Formula	Space group	System	measured	Method	Remark	Result
GeSiC	P3m1, trigonal	-2% uniaxial deformation along [0001]	-	r2SCAN+SOC	doubtful	strain energy Es 4.960 meV atom⁻¹
CaSn5Te6	C2/m	-	-	PBEsol	-	density ρ 6.175 g cm⁻³; ⟨dNN⟩ 3.146 Å; lattice parameter along the a axis 7.721 Å; b-axis lattice constant 13.38 Å; cell length c 7.726 Å; lattice parameter β (conventional cell) 109.4 °
MnCoB	Ima2, orthorhombic	-	-	r2SCAN	-	E_f -0.31 eV atom⁻¹
InAlB2N4	Pm, monoclinic	-	-	LDA	doubtful: it includes the strain energy of another functional's geometry	E_f -0.86 eV atom⁻¹
InCu2Sb	R-3m, rhombohedral	-	-	PBEsol	-	D(E) averaged from about 0.2 eV below to about 0.2 eV above EF 0.377 states/eV per atom; Fermi-surface average of vF 11.04 10⁵ m/s
BeCdO2	Pmn21, orthorhombic	-	-	r2SCAN	-	mean atomic volume 10.2 A^3/atom
Mg2TeH2	I4/mmm, tetragonal	-	-	MS2	doubtful: it includes the strain energy of another functional's geometry	E_f -0.39 eV atom⁻¹
Cd2SrWO6	C2/m, monoclinic	-	-	PBEsol	-	lowest optical phonon frequency at Γ (imaginary shown as negative) 24.67 1/cm; average electronic part of the relative permittivity 5.493; long-wavelength index of refraction (isotropic average) 2.344
ordered Al1.5Ga0.5O3	Pc, monoclinic	-1% uniaxial deformation along [010]	Al1.5Ga0.5O3 (alloy, R-3c): band gap 7.88 eV (film, XPS energy-loss onset)	rSCAN	-	calculated band gap 5.32 eV
Ti3Zn	I4/mmm	-	-	PBEsol	-	lowest optical phonon frequency at Γ (imaginary shown as negative) 170.0 1/cm; phonon-limited basal-plane resistivity at 300 K 48.07 μΩ cm; ρc (phonon-limited, 300 K) 55.11 μΩ cm; dimensionless electron–phonon coupling λel-ph 0.388; 300 K electron mean free path 3.630 nm
Cu2HfP2	P-3m1	at 2 GPa	-	r2SCAN	without LO-TO splitting	top zone-centre optical mode 367 1/cm
ZrAgIn2	P4/mmm	-	-	HSE06	-	calculated band gap 0.00 eV
ZnGeN2 (zinc germanium nitride)	R-3m, rhombohedral	-	-	PBEsol	-	Debye temperature (elastic) 584.2 K
HfV3N2	Amm2	-	-	PBEsol	-	D(E) averaged from about 0.2 eV below to about 0.2 eV above EF 0.850 states/eV per atom
312 MAX phase Ti3C2Ge	-	+1.6% (0001) biaxial strain	unstrained Ti3C2Ge (MAX phase, P63/mmc): band gap 0 eV (a metal, no gap)	HISS+SOC	-	calculated band gap 0.00 eV
ordered AlP0.5Sb0.5	P3m1, trigonal	-	-	PBEsol on HSE06 bands+SOC	-	μn (directional avg., T = 300 K) 1725 cm² V⁻¹ s⁻¹; μn (⊥ c, T = 300 K) 1914 cm² V⁻¹ s⁻¹; μn (∥ c, T = 300 K) 1347 cm² V⁻¹ s⁻¹; electron mobility at 300 K averaged over directions in the strained plane 1914 cm² V⁻¹ s⁻¹; cross-plane electron mobility (normal to the strained plane, 300 K) 1347 cm² V⁻¹ s⁻¹; isotropically averaged hole mobility (T = 300 K) 572.8 cm² V⁻¹ s⁻¹
CsMg4PAs2	P4/mmm, tetragonal	at 1.5 GPa	-	MACE-MPA-0 (machine-learned potential)	without LO-TO splitting	top zone-centre optical mode 290 1/cm
SrPb2S3	P-3m1, trigonal	constrained to the SrPb2Se3 lattice	-	AM05	-	calculated smallest direct gap 1.313 eV
Sc2NiAl	P4/mmm	-	-	HSE06	-	lowest optical phonon frequency at Γ (imaginary shown as negative) 99.19 1/cm
AlB2-type ZrB2	P6/mmm	-	-	PBEsol	-	ρ × λ parallel to the c axis 24.01 10⁻¹⁶ Ω m²
Cu2Ag2SnSb	P4mm	-	-	HSE06	-	lowest optical phonon frequency at Γ (imaginary shown as negative) 56.82 1/cm
In2BiSe	R-3m, rhombohedral	-	-	optB86b-vdW	-	D(E) averaged from about 0.2 eV below to about 0.2 eV above EF 0.444 states/eV per atom; Fermi-surface average of vF 8.326 10⁵ m/s
ordered Mg0.6Zn0.4O	I4/mmm, tetragonal	+3.6% shear, axes [001] and [100]	-	PBEsol	without LO-TO splitting	top zone-centre optical mode 608 1/cm
Ti	P6/mmm	-	Ti (P63/mmc): volume 17.64 Å³/atom (diffraction)	r2SCAN	-	mean atomic volume 17.0 A^3/atom
NaClF2	P63/mmc	-	-	r2SCAN	-	calculated band gap 2.78 eV
Ga4Se2Te3S	P1, triclinic	-	-	r2SCAN	doubtful	average electronic part of the relative permittivity 7.683; long-wavelength index of refraction (isotropic average) 2.772
α-GeSe	Pnma	-	GeSe (gamma, hexagonal layered, P63mc): highest zone-centre phonon 269 cm⁻¹ (Raman spectroscopy)	LDA	without LO-TO splitting	top zone-centre optical mode 218 1/cm
CaO (quicklime)	-	-1.6% uniaxial deformation along [110]	unstrained CaO (Fm-3m): band gap 7.0 eV	HSE06	-	calculated band gap 5.26 eV
LaRhAs	I41md, tetragonal	-0.75% (001) biaxial strain	-	r2SCAN	-	strain perpendicular to the (001) plane 0.842 %
CuAl2Ga3O8	R3m	-	-	PBEsol	-	mean atomic volume 9.9 A^3/atom
Rb2CdF2I2	I4/mmm, tetragonal	-	-	WC	-	mean atomic volume 27.9 A^3/atom
KTe (dipotassium ditelluride)	Pbam, orthorhombic	(001) biaxial strain, ε∥ = -2.4%, ε⊥ = 0	-	DD-PBE0	-	calculated band gap 1.66 eV